DFT results

HSE06 hybrid DFT run on BaBi2Mn2O [P4/mmm] finished: theoretical band gap = 0.00 eV
HISS run on FeSb2 [I4/mcm] finished: theoretical band gap = 0.00 eV; vs experiment: FeSb2 (Pnnm): band gap 0.03 eV (single crystal, thermally activated resistivity)